Computed values

At the DFT-PBE level, Cd₃Pt₃SbSn in Pm shows a theoretical band gap of 0.00 eV.
According to DFT-r2SCAN, scheelite-type KO₄Tc (under an applied pressure of 12 GPa) has a theoretical band gap of 3.44 eV.
At the DFT-PBE level, θ-CuGa₂ (-2.25% (001) biaxial strain) shows a theoretical band gap of 0.00 eV.
According to rev-vdW-DF2, MoS₂Te₂W in P3m1 has a theoretical band gap of 0.49 eV.
At the HSE06@PBE level, Al₄GaP₄Sb in Cm (-3% (001) biaxial strain) shows a theoretical band gap of 0.94 eV.
At the r2SCANh level, Bi₂GeS₂Te₂ in R3m shows a theoretical band gap of 0.95 eV.
According to DFT-PBE, HfO₇TiY₂ in Cm (-1% (010) biaxial strain) has a theoretical band gap of 4.25 eV.
According to DFT-r2SCAN, Cu₃ScSe₃ in R3̄ (+3% (0001) biaxial strain) has a theoretical band gap of 1.15 eV.
According to DFT-HSE06, WMoS4 in P-6m2 (-1% biaxial strain in the (0001) plane) has a theoretical band gap of 1.35 eV. Experiment gives unstrained WMoS4 (alloy, P63/mmc) a band gap of 1.4 eV (photoluminescence at ambient conditions).
According to DFT-PBEsol, AlGaPt₈Y₂ in Cmmm (constrained to the Y₂Ni₈GaAl lattice) has a theoretical band gap of 0.00 eV.
At the rev-vdW-DF2 level, a sheet of Ge₂SeSn₂Te₃ (biaxially strained in plane by +1.6%) shows a theoretical band gap of 0.41 eV.
According to TPSS, ordered Ta₀.₁₂₅Nb₀.₈₇₅N in Pmm2 (+4.5% uniaxial strain parallel to [010]) has a theoretical band gap of 0.00 eV.
According to DFT-PBEsol, CsO₃Pd₂ in R3̄m has a theoretical band gap of 0.48 eV.
According to DFT-PBE, CaHfHg₃Pd₇ in Pm has a theoretical band gap of 0.00 eV.
According to DFT (LDA), ordered Si₁.₅Ge₀.₅C in Cm (-0.75% (001) biaxial strain) has a theoretical band gap of 0.00 eV.
At the TPSS level, ZrAgSi2 in P4/nmm shows a theoretical band gap of 0.00 eV.
At the HSE06@PBE level, Ge₃O₈Zr in Pmmm shows a theoretical band gap of 2.96 eV.
According to DFT-PBEsol, β-SbO2 in C2/c (+1.5% uniaxial strain along [100]) has a theoretical band gap of 2.23 eV. As measured, unstrained SbO2 (Pna21) has a band gap of 3.26 eV (powder, UV-vis absorption at room temperature).
At the DFT-PBE level, GaO₃Sc in R3c (+1.6% strain along [112̄0], no Poisson relaxation) shows a theoretical band gap of 3.41 eV.
At the HSE06+D3(BJ)-ATM level, CuGaSSe in Cc (+1.5% biaxial strain in the (001) plane) shows a theoretical band gap of 1.47 eV. Measurements on unstrained CuGaSSe (I-42d) find an optical gap of 1.92 eV (temperature not clearly stated, probably 77 K, absorption).
According to HSE06@PBE, zinc-blende CdS (+2% strain along [001], no Poisson relaxation) has a theoretical band gap of 1.95 eV. In experiments on unstrained CdS (sphalerite, F-43m), the band gap is 2.42 eV (298 K).
At the DFT-r2SCAN level, a sheet of InSe (+1.6% uniaxial strain in its plane, at right angles to a shortest lattice vector, other dimensions held) shows a theoretical band gap of 1.61 eV.
At the DFT-PBEsol level, NiSi₄Ti in P2/c (under an applied pressure of 2.5 GPa) shows a theoretical band gap of 0.00 eV.
According to DFT-PBEsol, NiZr in Pnma (constrained to the YNi lattice) has a theoretical band gap of 0.00 eV. Experiment gives unstrained NiZr (CrB type, Cmcm) a band gap of 0 eV (a metal, no gap).